First-principles data

Calculations on distorted infinite-layer CaFeO2 with HSE06 yield a calculated band gap of 2.42 eV. With HSE06, we obtain for wolframite InTaO4 (P2/c) a calculated band gap of 5.31 eV. With r²SCAN, we obtain for thallium tetrafluoroaluminate (TlAlF4) (C2/c) a calculated band gap of 4.93 eV. Calculations on CaBi2O6 (P-31m) with HSE06 yield a calculated band gap of 2.81 eV. Calculations on PbGe2O6 (P-31m) with r²SCAN yield a calculated band gap of 0.60 eV. With HSE06, we obtain for AsSe2 (P2_1) a calculated band gap of 1.38 eV. Calculations on CdZn3S4 (P-43m) with HSE06 yield a calculated band gap of 2.95 eV. In the lab, Cd0.25Zn0.75S (alloy, P63mc) shows a band gap of 3.2 eV (film, optical absorption). With HSE06, we obtain for Na3LaO3 (P-31m) a calculated band gap of 4.27 eV.